| compound | symmetry | case | functional | remark | result | experiment |
|---|---|---|---|---|---|---|
| SrGeF | R-3m | - | r²SCAN | - | electron band mass 0.09 m_e | - |
| Zr2IrRh3 | R-3m | - | PET-OMat-S (machine-learned potential) | - | atomic volume 16.7 Å³ per atom | - |
| ordered Ba0.5Sr0.5MgSi | P4mm | -3.6% [100] uniaxial strain | SCAN | - | electronic density of states near the Fermi level (within about 0.2 eV) 0.068 states/eV per atom | - |
| intermetallic Y2PdMn3Ga4 | P-4m2 | - | PBEsol | without LO-TO splitting | highest phonon wavenumber at q = 0 (without LO–TO splitting) 282 cm-1 | - |
| intermetallic PuGa | I4/mmm | +2.25% [110] uniaxial strain | PBEsol | - | unit-cell edge length a 6.264 Å; c-axis lattice parameter 8.342 Å; ρ 12.74 g cm⁻³; average nearest-neighbor distance 2.842 Å; shortest Ga–neighbor distance in the first coordination shell 2.639 Å; d_max from Ga to its first coordination shell 2.639 Å | - |
| Co3Al4 | I4/mmm | +1.5% biaxial strain in the (001) plane | rVV10 | - | electronic density of states near the Fermi level (within about 0.2 eV) 0.534 states/eV per atom; spin polarization near EF -13.48 %; maximum local spin moment 1.095 μ_B; magnetocrystalline anisotropy energy (positive for an easy axis) -0.102 meV atom⁻¹; MAE per unit volume (positive for easy-axis anisotropy) -1.267 MJ/m³; orbital magnetic moment of the most magnetic element 0.044 μ_B | - |
| Ag2ZnSiS4 | Pc | - | SCAN0 | - | calculated direct gap Eg,dir 4.002 eV | optical gap 3.28 eV (at an unstated temperature, by diffuse reflectance spectroscopy) |
| NiSn8 | P-62m | - | HSE06 | - | atomic volume 25.3 Å³ per atom | - |
| BaYSe2H | P4/mmm | on the lattice of BaYSe2F | PBEsol | - | elastic constant C33 83.49 GPa; elastic constant C44 17.58 GPa; Poisson's ratio (Voigt–Reuss–Hill average) 0.245; polycrystalline longitudinal sound velocity 4.178 km/s; polycrystalline transverse sound velocity 2.428 km/s; ΘD (elastic) 269.5 K | - |
| ordered RbO4I0.5Br0.5 | I-4m2 | constrained to the Cs2O8IBr lattice | HSE06 | - | calculated direct gap Eg,dir 4.709 eV | - |
| Mg3Y2Co2 | Cmmm | - | HSE06 | - | ΘD (elastic) 334.9 K | - |
| ordered Cs0.5Rb0.5Cu2As | Pmm2 | - | HSE06 | doubtful: it includes the strain energy of another functional's geometry | heat of formation -0.24 eV/atom | - |
| Sr2Mg2SiGe | P21/m | - | OFR2 | - | electronic density of states near the Fermi level (within about 0.4 eV) 0.118 states/eV per atom | - |
| hafnium titanium chromium nitride (Hf2TiCrN4) | Pmm2 | (100) plane strained biaxially by +1.6%, remaining dimensions unchanged | HSE06 | - | maximum local spin moment 3.118 μ_B | - |
| YbFCl | P4/nmm | at 3 GPa | SCAN | - | E_onset (α = 10 μm⁻¹) 7.929 eV; power reflection coefficient at 589 nm 8.651 %; refractive index at 589 nm 1.833; extinction coefficient at 589 nm 0.000; refractive index at 193 nm 2.111; extinction coefficient at 193 nm 0.001 | - |
| intermetallic NiPtAl12 | P-1 | - | r²SCAN | - | electronic density of states near the Fermi level (within about 0.4 eV) 0.326 states/eV per atom | - |